{"formula": "HfSiO4", "sg": "F-43m", "xc": "DFT (PBE)", "CBM effective mass [m₀]": 0.65}
{"formula": "O8TiV3", "sg": "Pmm2, orthorhombic", "xc": "DFT (PBE)", "remark": "doubtful: the cells may differ in a second way, such as a distortion that only some of them made, so their differences needn't come from the stated change", "D_calc [g/cm^3]": 4.469, "mean NN distance [Å]": 1.851}
{"formula": "SSeTeZn3", "sg": "P3m1, trigonal", "case": "-1.5% biaxial strain in the (11-20) plane", "xc": "DFT (PBE)", "lattice parameter a [Å]": 4.054, "lattice parameter c [Å]": 19.79, "D_calc [g/cm^3]": 5.059, "mean NN distance [Å]": 2.447, "shortest bond length from Se to its first coordination sphere [Å]": 2.450, "largest Se–ligand distance in the first coordination shell [Å]": 2.491}
{"formula": "rocksalt magnesium monosulfide", "sg": "Fm-3m, cubic", "case": "-1% biaxial strain in the (001) plane", "xc": "GLLB-SC", "CBM effective mass [m₀]": 0.39}
{"formula": "ordered MgS0.5Se0.5", "sg": "P-4m2, tetragonal", "case": "-1.6% uniaxial strain along [001]", "xc": "GW (G0W0@PBE)", "calculated lowest direct bandgap [eV]": 4.308}
{"formula": "BrCdCsI2", "sg": "Pmmm, orthorhombic", "case": "-1.2% uniaxial strain along [010]", "xc": "DFT-LDA", "strain energy [meV atom⁻¹]": 0.855, "uniaxial stress (+ tensile, − compressive) [GPa]": -0.641}
{"formula": "sodium orthostannate (Na4SnO4)", "sg": "P-1, triclinic", "case": "+2% uniaxial strain along [001], other dimensions held", "xc": "PBE0@PBE", "calculated lowest direct bandgap [eV]": 4.336}
{"formula": "CuGdSn", "sg": "P63mc, hexagonal", "case": "+2% uniaxial strain along [1-100], other dimensions held", "xc": "DFT (PBE)", "remark": "doubtful", "DOS within ~0.2 eV of EF [states/eV per atom]": 0.188, "DOS spin polarization near EF [%]": 13.05}
{"formula": "BeLu2P2S", "sg": "P-6m2, hexagonal", "xc": "rSCAN", "CBM effective mass [m₀]": 0.57}
{"formula": "Ag5Cl2PS4", "sg": "Amm2, orthorhombic", "case": "-1.6% biaxial strain in the (010) plane", "xc": "DFT-LDA", "CBM effective mass [m₀]": 0.22}
{"formula": "CdS2TeZn2", "sg": "Imm2, orthorhombic", "xc": "MACE-MPA-0 (machine-learned potential)", "Hill shear modulus [GPa]": 18.22, "Young's modulus E in the Hill approximation [GPa]": 48.84, "νH": 0.341, "speed of sound (longitudinal, polycrystalline) [km/s]": 3.952, "transverse acoustic velocity vT in polycrystalline form [km/s]": 1.943, "Debye temperature (elastic) [K]": 222.3}
{"formula": "ordered Ga1.5Al0.5O3", "sg": "R3, rhombohedral", "case": "+3.6% uniaxial strain along [11-20]", "xc": "HSE06@PBE", "calculated lowest direct bandgap [eV]": 4.870, "lab value": "Ga1.5Al0.5O3 (alloy, monoclinic beta, C2/m): band gap 5.15 eV (film, XPS energy loss onset)"}
{"formula": "ordered ZnS0.875Se0.125", "sg": "P3m1, trigonal", "xc": "Stillinger-Weber (force field)", "volume [Å³/atom]": 20.2}
{"formula": "erbium monosulfide (ErS)", "sg": "F-43m, cubic", "xc": "PET-OMat-S (machine-learned potential)", "E_form [eV/atom]": -1.53}
{"formula": "C7GeSi7Sn", "sg": "P3m1, trigonal", "case": "+1% uniaxial strain along [0001], other dimensions held", "xc": "GFN1-xTB (tight binding)", "DOS within ~0.4 eV of EF [states/eV per atom]": 0.058, "strain energy [meV atom⁻¹]": 1.454, "uniaxial stress (+ tensile, − compressive) [GPa]": 3.567}
{"formula": "B4 zinc monoxide", "case": "-3% biaxial strain in the (0001) plane", "xc": "WC", "strain energy [meV atom⁻¹]": 15.35, "mean in-plane normal stress in the tension-positive convention [GPa]": -6.971}
{"formula": "ordered AlAs0.5Sb0.5", "sg": "R3m, rhombohedral", "xc": "HSE06@PBE", "calculated lowest direct bandgap [eV]": 0.993}
{"formula": "AlIn5P6", "sg": "P-4m2, tetragonal", "case": "at 6 GPa", "xc": "GLLB-SC", "CBM effective mass [m₀]": 0.19}
{"formula": "NiO4RbS", "sg": "P21, monoclinic", "xc": "r2SCAN meta-GGA", "largest local magnetic moment (spin contribution) [Bohr magnetons]": 0.990}
{"formula": "ordered CsPbCl1.5Br1.5", "sg": "P-4m2, tetragonal", "xc": "PBE+SOC", "remark": "doubtful: it includes the strain energy of another functional's geometry", "E_form [eV/atom]": -1.57}
{"formula": "ordered K0.5Li0.5Ti2O4", "sg": "F-43m, cubic", "xc": "RPBE", "DOS within ~0.4 eV of EF [states/eV per atom]": 0.372}
{"formula": "ideal β-cristobalite silicon(IV) oxide", "case": "+2.4% uniaxial strain along [111], other dimensions held", "xc": "mBJ", "calculated lowest direct bandgap [eV]": 8.395, "lab value": "unstrained SiO2 (P42/mnm): optical gap 8.75 eV (single crystal, 290 K, optical absorption threshold)"}
{"formula": "wurtzite mercury(II) telluride", "case": "on the lattice of CdTe", "xc": "DFT (PBEsol)", "mean NN distance [Å]": 2.800, "average nearest-neighbor distance at the 4-coordinate Hg site [Å]": 2.802}
{"formula": "Si7C", "sg": "P3m1", "case": "+0.8% uniaxial strain along [11-20]", "xc": "PET-MAD-S 1.6 (machine-learned potential)", "strain energy [meV atom⁻¹]": 0.520, "uniaxial stress (+ tensile, − compressive) [GPa]": 1.185}